Computed values

Calculations on a sheet of WSTe in R3m (2 layers) with r²SCAN+rVV10 yield a calculated bandgap energy of 0.23 eV.
With LDA, we obtain for YLu3O6 in R3, #146 a calculated bandgap energy of 3.69 eV.
Calculations on KAg3Se2 in C2/m with HSE03 yield a calculated bandgap energy of 0.61 eV. Experimentally, KAg3Se2 (C2/m) has an optical gap of 1.0 eV (roughly, an indirect gap, at an unstated temperature, by UV–vis spectroscopy).
Calculations on the CsCNO (100) surface in Pnma, #62 (11.7-Å-thick slab) with HSE06@PBE yield a calculated bandgap energy of 5.67 eV.
With r²SCAN+D3(BJ), we obtain for a free-standing 2D crystal of CdI2-type MgI2 (thickness of 3 layers) a calculated bandgap energy of 4.22 eV.
With r2SCAN, we obtain for the (001) surface of TiIrSi2 in P21/m (18.1 Å film) a calculated bandgap energy of 0.00 eV.
With PBEsol, we obtain for TiZrGeSi3 in C222, #21 a calculated bandgap energy of 0.00 eV.
Calculations on BiSbTe3 in R3m, #160 with LDA (remark: doubtful: the gap is so narrow that the bands may be crossed or inverted) yield a calculated bandgap energy of 0.05 eV.